DFT results

* ordered AlP0.25As0.75 [No. 25], -4.5% uniaxial deformation along [001]: SOGGA11-X calculated electronic band gap 3.5 eV
* CuGe2P3 [No. 44]: DFT-PBEsol (remark: without LO-TO splitting) highest Γ-point phonon frequency 394 cm^-1
* CaO8PdV2 [No. 147]: r2SCAN+D3(BJ)-ATM (remark: without LO-TO splitting) highest Γ-point phonon frequency 981 cm^-1
* lead(II) oxide (PbO) [No. 194], keeping the BaO lattice: PET-OMat-S (machine-learned potential) (remark: without LO-TO splitting) highest Γ-point phonon frequency 300 cm^-1
* Al6As3GaSb4 [No. 160]: SCAN+rVV10 reciprocal of the direction-averaged inverse hole effective mass 0.189 m_0
* F6FrOs [No. 166], biaxial ε∥ = +1%, (10-10) plane: DFT-r2SCAN maximum spin magnetic moment on a single atom 1.676 μ_B, strain energy 0.354 meV per atom, mean biaxial stress (tension positive) 0.296 GPa
* galena (lead sulfide), biaxial ε∥ = -1%, (111) plane: DFT-r2SCAN atomic volume 26 A^3/atom [observed: unstrained PbS (Fm-3m): volume = 26.06 Å³/atom (250 K, diffraction)]
* PGaSO6 [P312]: RPA@r2SCAN ΔHf -0.9 eV/atom
* GaIn2Zr [No. 139], P = 1 GPa: PET-MAD-S 1.6 (machine-learned potential) atomic volume 20 A^3/atom
* BiBr6CsSr [No. 149], biaxial ε∥ = -1.6%, (11-20) plane: DFT-PBEsol atomic volume 43 A^3/atom
* HfPt2S3Se3 [No. 8]: r2SCAN+D3(BJ)-ATM+SOC reciprocal of the direction-averaged inverse hole effective mass 0.482 m_0
* AsCaH [No. 11]: DFT-r2SCAN min. optical phonon freq. at Γ (imag. as negative) 77.33 cm^-1
* O5PTa [No. 129]: optB88-vdW atomic volume 12 A^3/atom [observed: O5PTa (P21/c): volume = 14.08 Å³/atom (diffraction)]
* RhV [No. 221], keeping the VCo lattice: PBEsol+SOC calculated electronic band gap 0.0 eV
* PbSe5Sr4 [No. 87]: rev-vdW-DF2 calculated electronic band gap 2.2 eV
* ZrNi2P2 [P-3m1]: DFT-HSE06 electronic density of states near the Fermi level (within about 0.2 eV) 0.607 states/eV per atom
* Ga2ScZn4Zr [No. 187]: DFT-PBEsol electronic density of states near the Fermi level (within about 0.2 eV) 0.485 states/eV per atom, GH 37.68 GPa, modulus of elasticity (Hill average) 100.1 GPa, elastic stiffness coefficient c11 150.3 GPa, elastic stiffness coefficient c12 98.94 GPa, elastic stiffness coefficient c13 58.31 GPa
* As2CaCd2 [No. 164]: DFT-PBEsol atomic volume 24 A^3/atom [observed: volume = 23.99 Å³/atom (diffraction)]
* AuBrCs2 [No. 166]: DFT-r2SCAN average electron effective mass 0.44 m_0
* WAl [P4/nmm]: DFT-r2SCAN phonon contribution to the basal-plane electrical resistivity at 300 K 10.98 μΩ-cm, phonon-induced electrical resistivity in the c direction at 300 K 33.05 μΩ-cm, electron-phonon coupling constant λ 0.281, electronic mean free path at T = 300 K 10.68 nm
* Rb2SnBrI3 [Immm], on the lattice of Cs2SnBrI3: DFT-HSE06 calculated minimum direct energy gap 1.395 eV
* NSbTi2 [No. 160]: MACE-MPA-0 (machine-learned potential) bulk elastic modulus 159 GPa
* Cs2NaO9Ta3 [No. 164]: DFT-r2SCAN mean clamped-ion dielectric constant 5.374, polarization-averaged long-wavelength refractive index 2.318, birefringence (ne − no) -0.007
* AgCuMo6 [No. 200]: DFT-PBEsol bulk elastic modulus 248 GPa